Crystal & Space group & System & experiment & Theory & Remark & Result \\
\hline
PbZrMg$_{2}$ & P4/mmm, tetragonal & - & - & HISS & - & D(E) averaged from about 0.4 eV below to about 0.4 eV above E$_{F}$ 0.364 states/eV per atom \\
SnAgFrCl$_{5}$F & P1, triclinic & - & - & r2SCAN+SOC & - & average electron effective mass 0.90 m_e \\
Hg2WO4 & C2/c & - & - & hybrid DFT (HSE06) & - & computed largest spacing between adjacent energy levels near the Fermi level 2.716 eV; computed energy separation between the highest filled and lowest empty states 2.716 eV \\
Zr2O & P-3m1 & neutral O interstitial, 27-atom cell & - & hybrid DFT (HSE06) & - & D(E) averaged from about 0.4 eV below to about 0.4 eV above E$_{F}$ 0.271 states/eV per atom \\
(11-20) CoFeLa$_{2}$O$_{6}$ surface & R-3, rhombohedral & 8.2 Å film & - & HSE12 & - & VBM depth below vacuum 6.61 eV \\
(100) GaNi$_{2}$La$_{2}$ surface & Cmmm, orthorhombic & 3.9 Å film & - & PET-OMat-S (machine-learned potential) & - & γ$_{surf}$ 0.88 J/m^2 \\
ZnTiInScN & Pmmm, orthorhombic & - & - & hybrid DFT (HSE06) & doubtful: it includes the strain energy of another functional's geometry & E$_{mix}$ (ref. Sc$_{2}$TiZnN and In$_{2}$TiZnN, both P4/mmm) -55.16 meV atom⁻¹ \\
In$_{2}$CdGeO$_{6}$ & R3, rhombohedral & neutral Ne interstitial defect (Ne$_{\mathrm{i}}$), 40-atom cell & - & r2SCAN+rVV10 & - & computed largest spacing between adjacent energy levels near the Fermi level 1.615 eV; computed energy separation between the highest filled and lowest empty states 1.615 eV \\
YTaN2O & Pnma & (100) surface, 5.7 Å film & bulk YTaN2O (alloy, Pnma): band gap = 2.1 eV (diffuse reflectance) & DFT (r2SCAN) & - & computed electronic band gap 2.44 eV \\
(11-20) SnPbMgSe$_{3}$ surface & P3m1, trigonal & 8.3 Å film & - & DFT (PBEsol) & - & electron affinity 3.65 eV \\
(010) GdO$_{2}$ surface & C2/m, monoclinic & 3.9 Å film & - & DFT (r2SCAN) & - & computed electronic band gap 3.55 eV \\
(11-20) B$_{4}$PAsSb$_{2}$ surface & R3m, rhombohedral & 7.0 Å film & - & hybrid DFT (HSE06) & - & computed minimum direct band gap 1.384 eV \\
A15 InNb$_{3}$ & - & In-site Hf (Hf$_{\mathrm{In}}$), 1 in 8 & - & HSE12 & - & D(E) averaged from about 0.4 eV below to about 0.4 eV above E$_{F}$ 0.811 states/eV per atom \\
MoVTi$_{3}$C$_{5}$ & Cm, monoclinic & - & - & GFN1-xTB (tight binding) & - & volume 9.4 Å3/atom \\
AlMo$_{2}$ & P-3m1, trigonal & - & - & HSE12s & - & computed electronic band gap 0.00 eV \\
thortveitite-type YPS & - & Si-site Li (Li$_{\mathrm{Si}}$), 1 in 6 & - & DFT (r2SCAN) & - & lattice parameter along the a axis 6.887 Å; b 9.006 Å; length of lattice vector c 4.844 Å; average distance from the impurity site to the 4 nearest atoms 1.806 Å; per-atom volume change ΔV/V$_{0}$ 2.538 % \\
Be2HgZnSe4 & Cm & - & - & DFT (PBEsol) & - & volume 20.9 Å3/atom \\
Ag$_{6}$SiSO$_{8}$ & I4$_{1}$/amd, tetragonal & Ag-site Hg (Hg$_{\mathrm{Ag}}$) (5-fold site), 1 in 12 & - & r2SCAN+D3(BJ) & - & substitution energy E$_{sub}$ 0.27 eV \\
IrLaO$_{5}$ & C2/c, monoclinic & - & - & DFT (PBEsol) & - & D(E) averaged from about 0.4 eV below to about 0.4 eV above E$_{F}$ 0.679 states/eV per atom; spin polarisation in the vicinity of the Fermi level 9.23 %; largest single-site spin moment (m$_{max}$) 0.328 μB \\
LuLiS$_{2}$ & I4$_{1}$/amd, tetragonal & - & - & MACE-MPA-0 (machine-learned potential) & - & E$_{f}$ -1.85 eV atom⁻¹ \\
SnGa$_{3}$Zn$_{4}$La$_{2}$ & P-4m2, tetragonal & neutral Zn self-interstitial (Zn$_{\mathrm{i}}$), 30-atom cell, from the pure elements & - & hybrid DFT (HSE06) & doubtful: it includes the strain energy of another functional's geometry & defect formation energy 2.44 eV \\
Pb3SnSe2Te2 & Cm & (010) surface, 6.6 Å film & - & r2SCAN+rVV10+SOC & doubtful: it includes the strain energy of another functional's geometry & γ$_{surf}$ 0.49 J/m^2 \\
(100) PtIr$_{5}$ surface & Cmmm, orthorhombic & 7.7 Å film & - & vdW-DF-cx & doubtful: it includes the strain energy of another functional's geometry & γ$_{surf}$ 3.57 J/m^2 \\
AlCrF$_{6}$ & R-3, rhombohedral & neutral Al vacancy defect (Vac$_{\mathrm{Al}}$), 32-atom cell, from the pure elements & - & r2SCAN+rVV10 & - & defect formation energy 12.94 eV \\